When Pt2Si (I4/mmm) is measured, the formation enthalpy is -190 kJ/mol (298.15 K, calorimetry).
Q: What does DFT-r2SCAN give for Pt₂Si (Fm3̄m, #225)?
A: The formation energy per atom is -0.8 eV atom⁻¹.

Task: estimate the DFT-r2SCAN result for Ba₂PdV₂O₈ (C2/m, #12).
Answer: formation energy per atom -2.6 eV atom⁻¹

Task: estimate the r2SCANh result for HfW₂O₈ (C2/c, #15).
Answer: formation energy per atom -2.7 eV atom⁻¹

Task: estimate the DFT-r2SCAN result for CuGe₂P₃ (Imm2, #44).
Answer: formation energy per atom -0.1 eV atom⁻¹

Q: What does r2SCAN+rVV10 give for CdGaAsS (R3m, #160)?
A: The formation energy per atom is -0.6 eV atom⁻¹.

Q: What does DFT-r2SCAN give for ScCuAl4 (P4/mmm)?
A: The formation energy per atom is -0.4 eV atom⁻¹.

Q: What does DFT-r2SCAN give for La5Bi2O12 (C2/m)?
A: The formation energy per atom is -2.8 eV atom⁻¹.

Q: What does DFT-r2SCAN give for CsBaP (Pnma)?
A: The formation energy per atom is -0.9 eV atom⁻¹.

Task: estimate the r2SCANh result for TlAgS₂ (I4̄2d, #122).
Answer: formation energy per atom -0.2 eV atom⁻¹

Task: estimate the r2SCAN+rVV10 result for Mg4Te3I2 (I-4m2).
Answer: formation energy per atom -1.1 eV atom⁻¹

Task: estimate the DFT-r2SCAN result for KInGe₃Si₂ (Cmc2₁, #36).
Answer: formation energy per atom -0.1 eV atom⁻¹

Task: estimate the DFT-r2SCAN result for BeB₂CN₄ (I4̄, #82).
Answer: formation energy per atom -0.8 eV atom⁻¹

Task: estimate the r2SCAN+U result for TlCuO (I4/m, #87).
Answer: formation energy per atom -0.6 eV atom⁻¹

In experiments on AlAs (zincblende, F-43m), the formation enthalpy is -116.3 kJ/mol (300 K).
Task: estimate the r2SCAN+rVV10 result for WZ AlAs.
Answer: formation energy per atom -0.6 eV atom⁻¹

Q: What does DFT-r2SCAN give for HoRhGe₂ (Immm, #71)?
A: The formation energy per atom is -0.9 eV atom⁻¹.

Task: estimate the r2SCAN+rVV10 result for BaIn₂P₂ (R3̄m, #166).
Answer: formation energy per atom -0.8 eV atom⁻¹